[r2SCAN+rVV10] C16H6N4O4 (P21, No. 4): average volume per atom = 10.4 Å³ per atom [experiment: volume 10.83 Å³/atom (100 K, diffraction)]
[r2SCAN meta-GGA] TiRhAu4 (Cm, No. 8): average volume per atom = 16.7 Å³ per atom